Simulation summary

- orthorhombic FeSe (space group Cmme, orthorhombic): rVV10 average volume per atom 19 Å3/atom [experimental value: FeSe (P4/nmm): volume 19.68 Å³/atom (293 K, diffraction)]
- TaNb<sub>3</sub>As<sub>2</sub>P<sub>2</sub> (space group Cm, monoclinic): PET-OMat-S (machine-learned potential) G<sub>Hill</sub> 97.72 GPa, E<sub>VRH</sub> 247.6 GPa, VRH Poisson's ratio 0.267, polycrystalline longitudinal sound velocity 6.115 km/s, polycrystalline shear wave velocity 3.448 km/s, Debye temperature from elastic constants 444.5 K
- Nb6AsP5 (space group Imm2), +1.6% uniaxial strain along [010]: PBEsol a-axis lattice constant 3.324 angstrom, unit-cell parameter b 10.16 angstrom, unit-cell edge length c 11.29 angstrom, crystal density 6.856 g/cc, mean NN distance 2.521 angstrom, shortest Nb nearest-neighbour distance 2.490 angstrom
- orthorhombic BaSrHf2O6 (space group Cmmm, no. 65): MACE-MPA-0 (machine-learned potential) average volume per atom 14 Å3/atom
- RbSnBr2I (space group P4/mmm): PET-OMAD-S (machine-learned potential) G<sub>Hill</sub> 6.94 GPa, E<sub>VRH</sub> 18.51 GPa, elastic modulus C<sub>11</sub> 48.34 GPa, elastic modulus C<sub>12</sub> 5.85 GPa, elastic modulus C<sub>13</sub> 3.82 GPa, elastic modulus C<sub>33</sub> 43.09 GPa
- RbGa<sub>3</sub> (space group I-4m2, tetragonal), (100)-plane biaxial strain: -1.2%: PBE average volume per atom 26 Å3/atom
- SnSi<sub>4</sub>C<sub>5</sub> (space group P3m1, trigonal), (0001)-plane biaxial strain: +1.6%: GFN1-xTB (tight binding) (remark: without LO-TO splitting) top zone-centre optical mode 849 cm-1
- HfO2 (space group P42/nmc), +1% biaxial strain in the (001) plane: SevenNet-0 (machine-learned potential) strain-induced change in total energy 3.869 meV/atom, average in-plane normal stress (+ tensile, − compressive) 5.448 GPa